Task: estimate the r²SCAN+U result for K8Mo3Ni2O16 in P1.
Answer: ρ_calc 2.86 g/cc

Task: estimate the r²SCAN+U result for CrVBr4 in C2/c.
Answer: volume per atom 27 Å3/atom

Q: What does r²SCAN+rVV10 give for rock-salt NpTe?
A: The incompressibility is 63 GPa.
Experiment gives NpTe (Fm-3m) a bulk modulus of 62 GPa.

Task: estimate the r²SCAN+U result for Bi2FeMnO6 in Pc.
Answer: magnetization M 0.0 μB/atom

Task: estimate the r²SCAN+rVV10 result for ordered In0.25Ga0.25Al0.5P in I-42m.
Answer: magnetization M 0.0 μB/atom

Task: estimate the DFT-r2SCAN result for Co2La10Si5 in I422.
Answer: largest atomic magnetic moment 0.15 μB, μ0M 0.03 T, absolute DOS spin polarization at EF 16 % and lowest energy among non-FM spin configurations, referenced to FM 64 meV per magnetic atom

Task: estimate the HSEsol result for K2BrCl in Cm.
Answer: E_f -2.0 eV/atom

Q: What does DFT-r2SCAN give for KSe3Ta in P63mc?
A: The calculated band gap is 0.0 eV.

Q: What does DFT-PBE give for Cd2IP3 in C2/c?
A: The magnetization M is 0.0 μB/atom.

Q: What does DFT-r2SCAN give for Na2MnTe2 in P3m1?
A: The E_f is -0.9 eV/atom.

Task: estimate the r²SCAN+rVV10 result for TlLuO2 in P-3m1.
Answer: magnetization M 0.0 μB/atom

Q: What does r²SCAN+U give for MoO6V2 in C2/m?
A: The largest atomic magnetic moment is 1.07 μB, the μ0M is 0.50 T, the absolute DOS spin polarization at EF is 100 % and the lowest energy among non-FM spin configurations, referenced to FM is 30 meV per magnetic atom.

Q: What does r²SCAN+D4 give for PtTeCl in C2/m?
A: The E_f is -0.5 eV/atom.

Q: What does DFT-PBE give for BaSc2Ac2O7 in I4/mmm?
A: The ρ_calc is 7.16 g/cc and the cohesive energy Ec is 6.62 eV/atom.

Task: estimate the DFT-r2SCAN result for Al3Co5W2 in I4/m.
Answer: largest atomic magnetic moment 1.30 μB, μ0M 0.56 T, absolute DOS spin polarization at EF 98 % and lowest energy among non-FM spin configurations, referenced to FM 58 meV per magnetic atom

Task: estimate the DFT-PBE result for BiLaOZn in P4/nmm.
Answer: ρ_calc 7.82 g/cc, energy above the convex hull of competing phases 33 meV atom⁻¹, cohesive energy Ec 4.39 eV/atom and DOS(EF) 0.028 per eV per atom

Q: What does DFT-r2SCAN give for KAu4In2 in I4/mcm (no spin)?
A: The ρ_calc is 10.89 g/cc, the cohesive energy Ec is 3.10 eV/atom and the DOS(EF) is 0.25 per eV per atom.

Q: What does DFT-HSE06 give for CdTe4Tl2 in I-42d?
A: The calculated band gap is 0.2 eV.

Task: estimate the DFT-PBE result for ordered NiSe0.5S2.5 in P21.
Answer: volume per atom 25 Å3/atom

Task: estimate the DFT-r2SCAN result for Cs3TaTe4 in R3c.
Answer: ρ_calc 4.62 g/cc and energy above the convex hull of competing phases -93 meV atom⁻¹

Q: What does DFT-HSE06 give for Ag3NbO4 in P2/c?
A: The calculated band gap is 1.8 eV.

Task: estimate the DFT-r2SCAN result for AlCr3O8Zn2 in R-3m.
Answer: ρ_calc 5.21 g/cc, energy above the convex hull of competing phases 2 meV atom⁻¹ and cohesive energy Ec 5.27 eV/atom

Q: What does r²SCANh give for Li4MgO6Se in C2?
A: The calculated lowest direct bandgap is 4.85 eV, the ρ_calc is 3.68 g/cc and the energy above the convex hull of competing phases is 1 meV atom⁻¹.

Q: What does DFT-HSE06 give for BiO4Pb2Tl in P4/nmm?
A: The calculated band gap is 2.7 eV.